Computed values

Ti3TaN (space group Pm-3m) was studied in r2SCAN+SOC, where its average DOS within approximately ±0.4 eV of the Fermi level equals 0.597 states/eV per atom.

Within PBEsol, AuIn2 (space group I4/mcm) is found to have a V/N of 21.7 Å^3/atom. Measurements on AuIn2 (Fm-3m) find a volume of 22.91 Å³/atom (diffraction).

Within M06-SX, a neutral Ti-on-Sr antisite in SrTiF5 (space group C2/c) (28-atom cell) is found to have a computed widest DOS gap near the Fermi level EF of 4.288 eV, a computed energy gap between occupied and unoccupied states of 2.124 eV, a total spin moment ms of the cell of 6 Bohr magnetons and a largest single-site spin moment (m_max) of 1.701 Bohr magnetons.

Within HSE06, the LaCoAl (001) surface (space group P21/c) (film 10.1 angstroms in thickness) is found to have a computed band gap Eg of 0.00 eV.

Within MACE-MPA-0 (machine-learned potential), ordered Ti3In0.5Ga0.5O (space group Amm2) is found to have a bulk modulus B of 147 GPa.

Within MACE-MPA-0 (machine-learned potential), zinc metasilicate (space group Ibam) (remark: doubtful: the cells may differ in a second way, such as a distortion that only some of them made, so their differences needn't come from the stated change) is found to have a V/N of 14.5 Å^3/atom. As measured, ZnSiO3 (C2/c) has a volume of 11.05 Å³/atom (diffraction).

Within GAM, WPt12 (space group Im-3) is found to have a computed band gap Eg of 0.00 eV.

A neutral oxygen interstitial defect in Na2PdH4 (space group I4/mmm) (28-atom cell, chemical potentials of the pure elements) was studied in LDA (remark: doubtful: it includes the strain energy of another functional's geometry), where its ΔEf equals -3.04 eV.

Within r²SCAN, a tungsten substitutional on molybdenum in molybdenum monophosphide (space group P3m1) (1 of 18 replaced) is found to have an average DOS within approximately ±0.4 eV of the Fermi level of 0.392 states/eV per atom.

Within HSE06+D3(BJ), a phosphorus substitutional on sulfur (site 1 of 6) in HfZrTiS6 (space group P3m1) (1 of 24 replaced) (remark: doubtful: it includes the strain energy of another functional's geometry) is found to have an energy of substitution of 3.19 eV.

A neutral nickel monovacancy (9-fold site) in Sc3Ni2In4 (space group P-6) (27-atom cell, chemical potentials of the pure elements) was studied in LDA (remark: doubtful: it includes the strain energy of another functional's geometry), where its ΔEf equals 1.73 eV.

Within MS2, MoVPtWSe8 (space group P2) (remark: doubtful: it includes the strain energy of another functional's geometry) is found to have an excess enthalpy over a mechanical mixture of P2 MoVPt2Se8 and P2 MoVW2Se8 of 33.77 meV/atom.

Ca2Mg3Zn (space group P63/mmc) was studied in SG4, where its average DOS within approximately ±0.4 eV of the Fermi level equals 0.592 states/eV per atom.

the AlB3N4 (11-20) surface (space group R3m) (film 4.0 angstroms in thickness) was studied in r²SCAN, where its electron affinity (EA) equals 4.12 eV.

A bismuth substitutional on copper in chalcopyrite copper indium ditelluride (1 of 8 replaced) was studied in r²SCAN, where its unit-cell edge length a equals 6.316 Å, its lattice parameter c equals 12.81 Å, its doped-site bond distance d_avg, averaged over the 4 nearest neighbours equals 3.058 Å and its change in average atomic volume equals 5.340 %.

HfZrCu3 (space group Cmcm) was studied in PBEsol, where its average DOS within approximately ±0.2 eV of the Fermi level equals 0.647 states/eV per atom, its modulus of rigidity (Hill average) equals 48.09 GPa, its Young's modulus (Voigt–Reuss–Hill average) equals 128.8 GPa, its Hill-averaged Poisson ratio equals 0.339, its longitudinal sound speed in the polycrystalline material equals 4.462 km s⁻¹ and its transverse sound velocity vt of the polycrystalline aggregate equals 2.203 km s⁻¹.